DFT results

BaSr4Ni in C2/c by DFT (r2SCAN) => calculated electronic band gap 0.00 eV
Ca2IrN in Cmcm by DFT (LDA) => calculated electronic band gap 0.00 eV
RbB4CN3 in P63/mmc by DFT (r2SCAN) => calculated electronic band gap 1.78 eV
RbKTl2Te4 in I422 by hybrid DFT (HSE06) => calculated electronic band gap 0.71 eV
Ba12Mn23BeP24 in I222 by r2SCANh => calculated electronic band gap 1.00 eV
GeSe in Cmcm by HSE06 with spin-orbit coupling => calculated electronic band gap 0.00 eV [measured: GeSe (Pnma): band gap = 1.13 eV (single crystal, room-temperature absorption)]
NaSc7Hf2N10 in R3m, no spin by DFT (r2SCAN) => calculated electronic band gap 0.37 eV
AcWO4Cl in P21/c, start: r²SCAN by GW (G0W0@r2SCAN) => calculated electronic band gap 6.29 eV
Li2SrGe in Pmmn by DFT (r2SCAN) => calculated electronic band gap 0.00 eV
Aurivillius-phase SrBi4Ti4O15 in Cmc21 by hybrid DFT (HSE06) => calculated electronic band gap 4.09 eV
Zr4Mn3Fe3Ni2 in R-3m by DFT (r2SCAN) => calculated electronic band gap 0.00 eV
Pb7LaGdTh7Cl48 in P1 by hybrid DFT (HSE06) => calculated electronic band gap 4.98 eV
RuO4 in C2/c by hybrid DFT (HSE06) => calculated electronic band gap 3.67 eV
V3As2O9 in P4bm by r2SCAN+U => calculated electronic band gap 2.19 eV
CaMg(CO3)2 in P-4n2 by hybrid DFT (HSE06) => calculated electronic band gap 6.35 eV
Ni3Cr2O6 in C2/m by r2SCAN+U => calculated electronic band gap 3.12 eV
ZnBe2S3 in P31 by DFT (r2SCAN) => calculated electronic band gap 4.15 eV
VSbO5 in Pnma by r2SCAN+U+rVV10 => calculated electronic band gap 2.48 eV
Al7Cr3Te14 in P-3 by r2SCAN+rVV10 => calculated electronic band gap 0.00 eV
K4Na2(O2)3 in Pbca by HSE06+D3 => calculated electronic band gap 4.25 eV
Ag2ZnCl4 in Fd-3m by hybrid DFT (HSE06) => calculated electronic band gap 3.48 eV
NdHoSiO4Te in Pbcm by hybrid DFT (HSE06) (remark: 4f levels left out) => calculated electronic band gap 2.77 eV
BiAsO4 in I41/amd by DD-RSH-CAM with spin-orbit coupling => calculated electronic band gap 5.09 eV
orthorhombic SnSe in Pnma by r2SCAN+rVV10 => calculated electronic band gap 0.87 eV [measured: band gap = 0.9 eV (Pnma, indirect)]
CuMoO4 in C2/m by r2SCAN+U+rVV10 => calculated electronic band gap 2.16 eV
CaZn15S16 in Pm by r2SCANh => calculated electronic band gap 3.43 eV
Pd31Se6 in Cmm2 by r2SCAN+rVV10 => calculated electronic band gap 0.00 eV
Pb15PtS32 in I4 by hybrid DFT (HSE06) => calculated electronic band gap 0.95 eV
As9S7 in P1 by hybrid DFT (HSE06) => calculated electronic band gap 2.19 eV
ordered Ga0.75Al0.25N in Cmc21 by hybrid DFT (HSE06) => calculated electronic band gap 3.80 eV [measured: Ga0.75Al0.25N (alloy, amorphous): optical gap = 4.1 eV (film, from transmission cutoff near 300 nm, UV-visible transmission)]
CuHf2CS2 in P3m1 by DFT (r2SCAN) => calculated electronic band gap 0.00 eV
Li2MgGeSe4 in I-42m by DFT (r2SCAN) => calculated electronic band gap 2.17 eV